2H-GdI2: theory against experiment

Net moment: expt.: 2.44 μB (saturation moment per atom, bulk); 2.443 μB (saturation moment per atom, powder, magnetisation) | calculated: r2SCAN+rVV10 0 μB/atom